First-principles data

With r2SCAN meta-GGA, we obtain for NaCuGaBO4 [#82] a volume of 10.0 Å³ per atom.
With GGA-PBEsol, we obtain for GaAlPSb [Pmm2] a volume of 24.3 Å³ per atom.
With HSEsol+SOC, we obtain for Zn3Cu [#194] a volume of 13.1 Å³ per atom.
Calculations on Cu2MgSiSeTe3 [#8] with SevenNet-l3i5 (machine-learned potential) yield a volume of 26.9 Å³ per atom.
Calculations on Ru4ZrGe3 [#229] with PET-OMat-S (machine-learned potential) yield a volume of 14.8 Å³ per atom.
With r2SCAN meta-GGA, we obtain for ScBiS2 [#15] a volume of 24.8 Å³ per atom.
Calculations on orthorhombic indium monosulfide [#58] with PET-MAD-S 1.6 (machine-learned potential) yield a volume of 24.7 Å³ per atom. As measured, it has a volume of 23.29 Å³/atom (diffraction).
Calculations on bixbyite indium oxide ((111) in-plane biaxial strain of +1.5%) with GGA-PBEsol yield a volume of 13.3 Å³ per atom. When unstrained In2O3 (Ia-3) is measured, the volume is 12.94 Å³/atom (diffraction).
Calculations on SnGe4 [#160] (uniaxial strain ∥ [0001]: -1.6%) with PET-OMat-S (machine-learned potential) yield a volume of 26.2 Å³ per atom.
Calculations on W3MoS2Se6 [#156] ((0001) in-plane biaxial strain of -0.75%) with PET-OMat-S+D3(BJ) (machine-learned potential) yield a volume of 19.1 Å³ per atom.
Calculations on Cd3S2Se [#31] with Stillinger-Weber (force field) yield a volume of 25.8 Å³ per atom.
With BEEF-vdW, we obtain for ScNi4Ga [Cmmm] a volume of 13.6 Å³ per atom.